Simulation summary

compound	space group	system	method	remark	result	expt.
Cd₃SSeTe	Cm	(0 1 0) facet, 6.5 Å thin film	DFT-PBEsol	-	E_vac − E_VBM 5.57 eV	-
cubic perovskite cesium cadmium tribromide	-	-	DFT-r2SCAN	doubtful	hole conductivity effective mass (directional harmonic mean) 1.296 mₑ	-
Al₄AsGaP₄	Cm	(0 1 0) facet, 5.9 Å thin film	HSE06@PBE	-	calculated energy band gap 1.15 eV	-
HfSnTe₈Zr₂	P2/m	atomically thin sheet, 1-layer-thick film	PBE+D3(BJ)	-	mean nearest-neighbour distance 2.887 Å; thickness t measured between outermost atomic centres 3.601 Å; cell parameter a 6.899 Å; b 7.975 Å	-
RuCoSi2	P21	(001) surface, 9.1 Å film	DFT-PBEsol	-	surface energy per unit area 2.09 J m-2	-
Sc3In2N5	Immm	(010) surface, 9.1 Å film	DFT-r2SCAN	-	E_vac − E_VBM 4.08 eV	-
AgCs₄LiO₈V₂	Cm	-	r²SCAN+rVV10	doubtful: it includes the strain energy of another functional's geometry	enthalpy of mixing ΔH_mix from the Cmc21 end members Cs₂LiVO₄ and Cs₂AgVO₄ 5.893 meV atom⁻¹	-
AsFPSb₂	C2/m	-	DFT-PBE	-	E_f -0.46 eV/atom	-
chalcostibite copper antimony disulphide	Pnma	(1 0 0) facet, 6.0 Å thin film	r²SCAN+rVV10	-	EA 4.80 eV	CuSbS2 (Pnma): electron affinity = 3.43 eV (XPS)
ordered GaP₀.₂As₀.₈	R3m	(112̄0) facet, 6.0 Å thin film	HSE06+D3(BJ)	-	calculated smallest direct gap 1.216 eV	GaP0.2As0.8 (alloy, F-43m): band gap = 1.67 eV (polycrystal, 1e+17 carriers per cm³, 300 K, direct, electroreflectance)
CuCrSe2	R3m	(11-20) surface, 7.3 Å film	DFT-r2SCAN	-	WF 4.89 eV	-
Cl₂CuH₄O₄Pb₂	P4mm	neutral O-site vacancy (VO), 26-atom supercell	PBE+U	doubtful	M_tot per cell 0.000 μB; maximum atom-resolved spin moment 0.702 μB	-
AgCu₂TiW	I4mm	(1 1 0) facet, 5.7 Å thin film	DFT-r2SCAN	-	mean nearest-neighbour distance 2.608 Å; geometric slab thickness excluding atomic radii 4.113 Å; min. internuclear distance 2.515 Å	-
zinc-blende Si₀.₅Ge₀.₅	-	(1 1 0) facet, H-passivated thin film, t = 9.8 Å	rSCAN	-	EA 3.39 eV	-
fluorite-type cobalt disilicide	Fm3̄m	(1 1 1) facet, 15.3 Å thin film	DFT-PBE	-	WF 5.08 eV	CoSi2 (Fm-3m): work function = 4.77 eV (photoemission in ultrahigh vacuum)
D023 TiAl3	I4/mmm	(100) surface, 9.7 Å film	DFT-r2SCAN	-	WF 4.42 eV	-
beta-Si3N4	P63/m	(0001) surface, 7.3 Å film	PBE0@PBE	-	EA 2.98 eV	Si3N4 (amorphous): electron affinity = 2.1 eV
GaAl2N3	P-3m1	(11-20) surface, 8.7 Å film	DFT-PBEsol	-	surface energy per unit area 2.80 J m-2	-
InAlO3	R3c	-	DFT-PBEsol	-	hole conductivity effective mass (directional harmonic mean) 2.686 mₑ; polycrystalline shear modulus in the Voigt-Reuss-Hill approximation 101.8 GPa; E_Hill 257.1 GPa; elastic stiffness coefficient c11 375.9 GPa; elastic stiffness coefficient c12 155.3 GPa; elastic stiffness coefficient c13 92.36 GPa	-
SSeZr	-	atomically thin sheet	HSE03	-	E_vac − E_VBM 6.24 eV	-
RuC2	Pmmn	neutral Ru vacancy, 24-atom cell	DFT-r2SCAN	-	density of electronic states g(E) within roughly 0.4 eV on either side of the Fermi level 0.508 states/eV per atom	-
Hf₃O₈Sn	I4̄2m	-	MACE-MPA-0+D3(BJ) (machine-learned potential)	-	E_f -3.27 eV/atom	-
zinc-blende cadmium(II) telluride	-	(1 1 0) facet, 6.8 Å thin film	HSE06@PBE	-	calculated energy band gap 2.22 eV	bulk CdTe (zinc blende, F-43m): band gap = 1.5 eV
Hf2ZrC3	Immm	(001) surface, 14.6 Å film	DFT (LDA)	-	calculated energy band gap 0.00 eV	-